First-principles data

HSE03 run on Mg5Sn2O7 (C2/m) finished: theoretical bandgap energy = 1.54 eV
LDA run on Mg2AsF (R-3m), at 10 GPa finished: theoretical bandgap energy = 1.03 eV
GW (G0W0 from PBE) run on alpha-CaF2, +3% uniaxial strain along [001], other dimensions held finished: theoretical bandgap energy = 10.45 eV [experimental value: unstrained CaF2 (Fm-3m): band gap = 12.0 eV]
PBE+rVV10L run on MoSTe (P3m1), +1.5% biaxial strain in the (0001) plane finished: theoretical bandgap energy = 0.00 eV
HSE06@PBE run on NaAgCl2 (P4/mmm) finished: theoretical bandgap energy = 2.79 eV
mBJ run on Lu2HfSiO7 (Cm) finished: theoretical bandgap energy = 6.77 eV
revTPSS run on SiSn (P6_3mc) finished: theoretical bandgap energy = 0.19 eV
GGA-PBE run on ZrAgZnC2 (I-4m2), at 6 GPa finished: theoretical bandgap energy = 0.00 eV